{"formula": "tetragonal BaTiO3", "sg": "P4mm", "xc": "SOGGA", "cell volume per atom [Å3/atom]": 13, "observed": "volume = 12.85 Å³/atom (diffraction)"}
{"formula": "HfAg2", "sg": "P6/mmm, #191", "xc": "PET-OMat-S (machine-learned potential)", "cell volume per atom [Å3/atom]": 19}
{"formula": "TiV5W2", "sg": "I4/mmm, #139", "xc": "r2SCAN meta-GGA", "cell volume per atom [Å3/atom]": 14}
{"formula": "Y2ZrN3", "sg": "P-3m1, #164", "case": "at 16 GPa", "xc": "DFT-LDA", "cell volume per atom [Å3/atom]": 12}